Computed values

hybrid DFT (HSE06) gives ordered Ge₀.₅Si₀.₅C (space group No. 156) a calculated smallest direct gap of 4.230 eV.
DFT (PBEsol) predicts that MgZnSi₄O₁₀ (space group No. 38) has a calculated smallest direct gap of 4.211 eV.
HSE06@PBE predicts that ordered W₀.₅Mo₀.₅O₂ (space group No. 187) has a calculated smallest direct gap of 2.053 eV.
DFT (r2SCAN) predicts that ScGaO3 (space group Cm) (-2.4% biaxial strain in the (010) plane, other dimensions held) has a calculated smallest direct gap of 3.776 eV.
B3LYP predicts that HfSSe (space group P2/m) (-1.5% biaxial strain in the (100) plane) has a calculated smallest direct gap of 1.740 eV.
TPSS predicts that CdSnO₃ (space group No. 12) (uniaxial [010] strain of +1.2%) has a calculated smallest direct gap of 0.917 eV. In the lab, unstrained CdSnO3 (Pnma) shows a band gap of 3.0 eV (powder).
DFT (r2SCAN) gives K₅NaS₃ (space group No. 189) (cell parameters taken from K₅NaSe₃) a calculated smallest direct gap of 1.647 eV.
hybrid DFT (HSE06) gives Zr₄Co₄BiSb₃ (space group No. 215) a calculated smallest direct gap of 1.472 eV.
HSEsol gives alpha-quartz GeO₂ (space group No. 154) a calculated smallest direct gap of 5.274 eV. Experimentally, it has a band gap of 6.6 eV (hexagonal, quartz type).
DFT (r2SCAN) gives TiSi₂O₆ (space group No. 21) (-2% equibiaxial strain in (001)) a calculated smallest direct gap of 4.618 eV.
PBE0@PBE predicts that cubic perovskite YAlO₃ (space group No. 221) has a calculated smallest direct gap of 6.092 eV.
MS2 gives ordered RuGe₀.₂₅Si₀.₇₅ (space group No. 146) a calculated smallest direct gap of 0.434 eV.
HSE06@PBE predicts that a two-dimensional (2D) nanosheet of MoSTe (-2% uniaxial strain along the shortest lattice vector) has a calculated smallest direct gap of 1.950 eV.
HSE06@PBE predicts that SnC (space group P63mc) has a calculated smallest direct gap of 1.771 eV.
HSE06@PBE gives SrAl₂HfO₆ (space group No. 123) (cell parameters taken from BaAl₂HfO₆) a calculated smallest direct gap of 4.551 eV.
PW91 gives ordered AlP₀.₅As₀.₅ (space group No. 8) (under 6 GPa) a calculated smallest direct gap of 1.631 eV.
B3LYP predicts that ordered Ge₀.₂₅Si₀.₇₅ (space group No. 115) (+1.5% equibiaxial strain in (100)) has a calculated smallest direct gap of 1.917 eV.
GW (G0W0@PBE) predicts that thortveitite-type In₂Ge₂O₇ has a calculated smallest direct gap of 3.663 eV. In the lab, it shows a band gap of 4.43 eV.
HSE06@PBE gives S (space group P3221) a calculated smallest direct gap of 3.093 eV.
PBE0@PBE predicts that zinc blende MgO has a calculated smallest direct gap of 6.118 eV. In the lab, MgO (Fm-3m) shows a band gap of 7.7 eV (direct, optical).
HSE06@PBE gives a sheet of Sb2SeTe2 a calculated smallest direct gap of 1.194 eV.
HSE06@PBE predicts that Ca₂ZrHfO₆ (space group No. 225) (cell parameters taken from Sr₂ZrHfO₆) has a calculated smallest direct gap of 5.254 eV.
DFT (r2SCAN) predicts that ordered K₀.₅Na₀.₅F (space group No. 166) ([112̄0], [0001] shear strain component = +6.75%) has a calculated smallest direct gap of 6.960 eV.
hybrid DFT (HSE06) predicts that chalcopyrite MgSiN2 (space group I-42d) (+1.6% uniaxial strain along [001], other dimensions held) has a calculated smallest direct gap of 4.948 eV. Experimentally, MgSiN2 (Pna21) has a smallest direct gap of 6.35 eV (film, optical transmittance).
HSE06@PBE gives spinel CdIn2O4 (space group Fd-3m) a calculated smallest direct gap of 2.523 eV.
r2SCAN0 gives Ga₂NCl (space group No. 187) a calculated smallest direct gap of 1.896 eV.
HSE06@PBE gives Zn4S3Te (space group Cm) a calculated smallest direct gap of 1.778 eV.
GLLB-SC gives GeS₂ (space group No. 122) a calculated smallest direct gap of 4.210 eV.
DFT (PBEsol) gives TeO₃ (space group No. 167) (-1.5% equibiaxial strain in (0001)) a calculated smallest direct gap of 1.366 eV.
DFT (PBE) predicts that wurtzite MgSe has a calculated smallest direct gap of 2.554 eV. As measured, MgSe (zinc blende, F-43m) has a band gap of 4.05 eV (300 K).
DFT (r2SCAN) predicts that Na₂TaNbO₆ (space group No. 146) has a calculated smallest direct gap of 3.059 eV.
GLLB-SC gives SnSi₅Ge₆ (space group No. 25) (uniaxial [100] strain of -1.5%) a calculated smallest direct gap of 0.343 eV.